First-principles data

- Zr2TaS5Te (Cm), +1% biaxial strain in the (001) plane: rVV10 density of states within about 0.2 eV of the Fermi level 0.462 states/eV per atom, energy relative to the unstrained cell 1.856 meV/atom, mean in-plane stress, positive in tension 1.221 GPa
- AlTaW₆ (P4/mmm, tetragonal): DFT (LDA) density of states within about 0.2 eV of the Fermi level 0.755 states/eV per atom
- AsMgZr₃ (Pm3̄m, cubic): MS1 density of states within about 0.2 eV of the Fermi level 0.716 states/eV per atom
- MoMn2Al5 (I4/mmm), -4.5% uniaxial strain along [100]: DFT-HSE06 density of states within about 0.2 eV of the Fermi level 0.283 states/eV per atom, spin polarisation near the Fermi level -27.94 %, largest spin moment on one atom 3.645 μB, energy relative to the unstrained cell 13.28 meV/atom, uniaxial stress, positive in tension -5.995 GPa
- Al₃Cu₂Gd (P6/mmm, hexagonal): PBEsol+U density of states within about 0.2 eV of the Fermi level 0.262 states/eV per atom, spin polarisation near the Fermi level 2.81 %, largest spin moment on one atom 6.919 μB
- Au₂Ga₂HfMg₂ (R3̄m, rhombohedral): SCAN+rVV10 density of states within about 0.2 eV of the Fermi level 0.342 states/eV per atom
- CCa₂GaNi₆ (R3̄m, rhombohedral): DFT-r2SCAN density of states within about 0.2 eV of the Fermi level 0.314 states/eV per atom
- L10 NiPt (P4/mmm, tetragonal), [001], [100] shear strain component = +3%: DFT-r2SCAN density of states within about 0.2 eV of the Fermi level 1.000 states/eV per atom, mean Fermi velocity 4.095 10⁵ m/s, spin polarisation near the Fermi level -62.13 %, largest spin moment on one atom 0.948 μB, energy relative to the unstrained cell 5.045 meV/atom, shear stress 4.110 GPa [expt.: unstrained Ni0.5Pt0.5 (alloy, Fm-3m): ordered moment = 0.28 μB (for Ni, magnetic diffuse neutron scattering)]
- HfRu5Si4 (P4/mmm): DFT-PBEsol density of states within about 0.2 eV of the Fermi level 0.262 states/eV per atom
- Nb3CrAl2B2 (P3m1): DFT-PBEsol density of states within about 0.2 eV of the Fermi level 0.455 states/eV per atom
- AgAl₂Cu₂Rh₃ (Pmmm, orthorhombic), +1.6% uniaxial strain parallel to [010]: DFT-HSE06 density of states within about 0.2 eV of the Fermi level 0.212 states/eV per atom, energy relative to the unstrained cell 2.428 meV/atom, uniaxial stress, positive in tension 3.507 GPa
- AgGaTe2 (P3m1): DFT-r2SCAN density of states within about 0.2 eV of the Fermi level 0.349 states/eV per atom, mean Fermi velocity 4.590 10⁵ m/s
- MgNi2B2 (I4/mmm): DFT-PBEsol density of states within about 0.2 eV of the Fermi level 0.540 states/eV per atom, shear modulus (Hill average) 90.94 GPa, Young's modulus (Hill average) 236.2 GPa, elastic constant C11 272.5 GPa, elastic constant C12 164.4 GPa, elastic constant C13 140.4 GPa
- O₅Ti₄ (I4/m, tetragonal), under biaxial strain of +2% in the (001) plane: DFT-r2SCAN density of states within about 0.2 eV of the Fermi level 0.502 states/eV per atom, mean in-plane stress, positive in tension 8.455 GPa
- AuMn₂RuSb₂ (P4̄m2, tetragonal), +1% uniaxial strain parallel to [110]: DFT (LDA) density of states within about 0.2 eV of the Fermi level 0.455 states/eV per atom, spin polarisation near the Fermi level 76.91 %, largest spin moment on one atom 3.509 μB, energy relative to the unstrained cell 0.409 meV/atom, uniaxial stress, positive in tension 0.687 GPa
- Ir₆ScV (P4/mmm, tetragonal): LDA (VWN) density of states within about 0.2 eV of the Fermi level 0.777 states/eV per atom
- Ce2MoO6 (I-42m): DFT-r2SCAN density of states within about 0.2 eV of the Fermi level 1.781 states/eV per atom, spin polarisation near the Fermi level 99.88 %, largest spin moment on one atom 0.711 μB
- MoIrCo6 (P4/mmm): DFT (LDA) density of states within about 0.2 eV of the Fermi level 1.589 states/eV per atom, spin polarisation near the Fermi level 13.73 %, largest spin moment on one atom 0.729 μB
- Ge₂IrPtSi₂ (R3̄m, rhombohedral), +2.4% (0001) biaxial strain, out-of-plane dimension fixed: DFT-r2SCAN density of states within about 0.2 eV of the Fermi level 0.213 states/eV per atom, mean in-plane stress, positive in tension 7.443 GPa
- 3R-tantalum diselenide (R3m, rhombohedral), 8 GPa: rVV10 density of states within about 0.2 eV of the Fermi level 0.788 states/eV per atom, mean Fermi velocity 2.873 10⁵ m/s
- BPd₂Rh₄Sc₂ (I4/mmm, tetragonal): DFT-HSE06 density of states within about 0.2 eV of the Fermi level 0.693 states/eV per atom
- Co₅Fe₂Ni₃ (Amm2, orthorhombic): DFT-PBEsol density of states within about 0.2 eV of the Fermi level 0.968 states/eV per atom, spin polarisation near the Fermi level -59.29 %, largest spin moment on one atom 2.479 μB
- Au₆MgTa (P4/mmm, tetragonal): r2SCAN+SOC density of states within about 0.2 eV of the Fermi level 0.563 states/eV per atom
- CoGeMn (P6̄2m, hexagonal): LDA (VWN) density of states within about 0.2 eV of the Fermi level 0.693 states/eV per atom, spin polarisation near the Fermi level -21.13 %, largest spin moment on one atom 3.004 μB [expt.: CoGeMn (hexagonal Ni2In-type, P63/mmc): ordered moment = 2.4 μB (for Mn, NMR)]